{"formula": "AsB5P2Sb2", "sg": "Imm2", "xc": "PBEsol", "bulk modulus K [GPa]": 134}
{"formula": "Fe2ReSi3", "sg": "Cmmm", "xc": "PBEsol", "bulk modulus K [GPa]": 190}
{"formula": "Co2CuVZr2", "sg": "P1", "xc": "PET-OMat-S (machine-learned potential)", "bulk modulus K [GPa]": 147}
{"formula": "Al4Co2IrNi", "sg": "Pmm2", "xc": "PBEsol", "bulk modulus K [GPa]": 197}
{"formula": "InLa2Pd2", "sg": "P4/mbm", "xc": "r²SCAN", "bulk modulus K [GPa]": 75, "experiment": "bulk modulus 48 GPa (linear compressibilities under hydrostatic pressure)"}
{"formula": "Al4As5BiIn2", "sg": "P3m1", "xc": "r²SCAN", "bulk modulus K [GPa]": 63}
{"formula": "LaO6OsSb", "sg": "P312", "xc": "optPBE-vdW", "bulk modulus K [GPa]": 126}
{"formula": "AgTa2", "sg": "Fmmm", "xc": "PET-OMAD-S (machine-learned potential)", "bulk modulus K [GPa]": 166}